{"formula": "CuPb4Se4S4", "sg": "R3m, #160", "case": "+1.2% (0001) biaxial strain", "xc": "PBE", "calculated band gap [eV]": 0.00}
{"formula": "NaLiNb2O6", "sg": "R3, #146", "case": "-1% (0001) biaxial strain", "xc": "r2SCAN", "calculated band gap [eV]": 3.58}
{"formula": "ZrSi2O6", "sg": "C222, #21", "xc": "HSE06@PBE", "calculated band gap [eV]": 6.78}
{"formula": "Na2CrFeF6", "sg": "C2/m", "case": "-2% biaxial strain in the (001) plane", "xc": "r2SCAN", "calculated band gap [eV]": 0.00}
{"formula": "SnSrTi2O6", "sg": "P4/mmm, #123", "xc": "GW (G0W0 from PBE)", "calculated band gap [eV]": 2.86}
{"formula": "Ag2NiSn", "sg": "P4/nmm, #129", "case": "+2% (110) biaxial strain", "xc": "PBEsol", "calculated band gap [eV]": 0.00}
{"formula": "GeS", "case": "sheet, -2.4% biaxial strain in its plane", "xc": "r2SCAN", "calculated band gap [eV]": 1.83}
{"formula": "CoCuAl", "sg": "Imma, #74", "xc": "r2SCAN", "calculated band gap [eV]": 0.00}
{"formula": "RbKCa2F6", "sg": "Fm-3m, #225", "case": "+1% [001] uniaxial strain", "xc": "r2SCAN", "calculated band gap [eV]": 7.19}
{"formula": "ZrMoN2", "sg": "P-3m1, #164", "case": "-4.5% (0001) biaxial strain", "xc": "PBE", "calculated band gap [eV]": 0.00}
{"formula": "anatase-type zirconium(IV) oxide", "xc": "PBE0", "calculated band gap [eV]": 6.35, "experiment": "ZrO2 (P21/c): band gap 5.5 eV"}
{"formula": "Hf2Ti3N5", "sg": "C2/m, #12", "case": "+2.25% [001] uniaxial strain", "xc": "r2SCAN", "calculated band gap [eV]": 0.00}
{"formula": "CsRbZrF6", "sg": "P3m1", "xc": "PBE", "calculated band gap [eV]": 7.00}
{"formula": "Sr2PbZrO6", "sg": "Fm-3m, #225", "xc": "r2SCAN", "calculated band gap [eV]": 3.21}
{"formula": "YSc4Al2N7", "sg": "I4mm, #107", "case": "-2.4% biaxial strain in (100), no Poisson relaxation", "xc": "LDA", "remark": "doubtful: so small a gap may close between the k-points", "calculated band gap [eV]": 0.03}
{"formula": "Cu2CdSnO4", "sg": "C2/m, #12", "case": "-1% (001) biaxial strain", "xc": "HSE03", "calculated band gap [eV]": 1.35}